First-principles data

MgCd4ZnTe6 in Cm, Al substituting for Cd (site 4 of 4), 1 in 12 by revPBE (remark: doubtful: it includes the strain energy of another functional's geometry) → energy of substitution 0.84 eV
TiCo in #221 by PBEsol → heat of formation -0.41 eV atom⁻¹ [observed: formation enthalpy -0.428 eV/atom (298 K, direct synthesis calorimetry)]
Li4Mg2SiSn in Cmm2, neutral Si vacancy, 32-atom cell by PBEsol → average displacement of first-nearest-neighbor atoms away from the defect site 0.030 Å, maximum change in position of a host atom 0.204 Å
PtNiTe2 in R3m by LDA → θ<sub>D</sub>^el 191.9 K